| compound | symmetry | system | observed | theory | remark | result |
|---|---|---|---|---|---|---|
| ilmenite-type ZnTiO3 | R-3 | -1.2% biaxial strain in the (11-20) plane | unstrained ZnTiO3 (R-3): a = 5.078, c = 13.924 Å (single crystal, single-crystal X-ray diffraction); unstrained ZnTiO3 (R-3): density = 5.16 g/cm³ | PBEsol | - | c lattice constant 13.66 Å; volumetric mass density 5.304 g/cm^3; avg. NN distance r_NN 1.893 Å; minimum distance from Ti to its nearest neighbors 1.861 Å; maximum first-shell bond length around titanium 2.075 Å; strain along the (11-20) plane normal 1.072 % |
| CsCl-type RhMg | - | - | - | vdW-DF-C09 | doubtful | mean density of states in a window of roughly ±0.2 eV centred on E_F 0.602 states/eV per atom |
| MgZn2-type ScFe2 | - | -3% biaxial strain in the (10-10) plane | - | r2SCAN | - | mean density of states in a window of roughly ±0.4 eV centred on E_F 0.573 states/eV per atom; degree of spin polarisation around E_F -13.45 %; maximum site-projected spin moment 2.133 Bohr magnetons |
| CaCdGeP2 | P63mc | - | - | PBEsol | doubtful | modulus of rigidity (Hill average) 17.53 GPa; VRH-averaged elastic modulus E 47.42 GPa; elastic stiffness c11 75.97 GPa; elastic stiffness c12 54.41 GPa; elastic stiffness c13 35.44 GPa; elastic stiffness c33 81.91 GPa |